## triclinic In1 P2 Se6 Tl1 (space group P-1, triclinic)
revPBE+D3 results
remark: D3 may have made this false
lattice constant a: 6.486 Å
unit-cell parameter b: 7.403 Å
c-axis lattice parameter: 12.589 Å
lattice angle α: 100.73 °
angle β between lattice vectors a and c: 92.67 °
unit-cell parameter γ: 114.21 °

## B2 RuAl, on the r2SCAN structure
RPA results
compression modulus: 207 GPa
observed: bulk modulus 208 GPa

## 2H-GaS
r2SCAN+D4, Reuss's bound, as under hydrostatic pressure results
compression modulus: 28 GPa
observed: bulk modulus 37 GPa

## L21-Ni2TiAl
PBE results
ΔEf: -0.63 eV/atom

## CaCu5-type LaNi5
vdW-DF-cx results
V/N: 13.8 Å3/atom
observed: volume 14.42 Å³/atom (diffraction)

## monoclinic Ba2 O8 V2 Zn1 (space group P2_1/c, monoclinic)
HSE06 results
V/N: 15.4 Å3/atom
observed: volume 15.12 Å³/atom (diffraction)

## LuIr2 (space group Fd-3m)
r2SCAN+D3 results
ΔEf: -0.87 eV/atom

## α-LiFePO4
vdW-DF3-opt2 results
V/N: 10.3 Å3/atom
observed: volume 10.39 Å³/atom (293 K, diffraction)

## rock-salt LiCl (space group Fm-3m, cubic), on the r2SCAN structure
LC-ωPBE results
calculated E_gap: 13.23 eV
observed: band gap 9.4 eV (NaCl structure)

## corundum-type Mg4Ta2O9
revPBE+D3 results
remark: the highest polar mode's
Γ-point TO mode frequency: 751 cm-1

## cubic As2 Cd4 I3 (space group Pa-3, cubic)
HSE06+D3 results
ΔEf: -0.40 eV/atom

## orthorhombic O7 Re2 (space group P2_12_12_1, orthorhombic)
rVV10 results
lattice constant a: 5.489 Å
unit-cell parameter b: 12.532 Å
c-axis lattice parameter: 15.173 Å
observed: a = 5.448, b = 12.508, c = 15.196 Å (diffraction, on the paper's own axes)

## CoSb3 skutterudite, on the r2SCAN structure
HSE06 results
calculated E_gap: 0.78 eV
observed: band gap 0.23 eV (skutterudite)

## marcasite-type FeSe2 (space group Pnnm)
r2SCAN+D3 results
polycrystalline shear modulus G: 106 GPa
isotropic Young's modulus: 250 GPa
ν (polycrystalline): 0.181
C11: 256 GPa
C12: 44.2 GPa
C13: 86.1 GPa

## Te1 Zn1, on the r2SCAN+rVV10 structure
HLE17 results
calculated E_gap: 1.94 eV
observed: band gap 2.39 eV (2 K)

## B6O (space group R-3m)
PBEsol results
C33: 464 GPa
C44: 177 GPa
C66: 230 GPa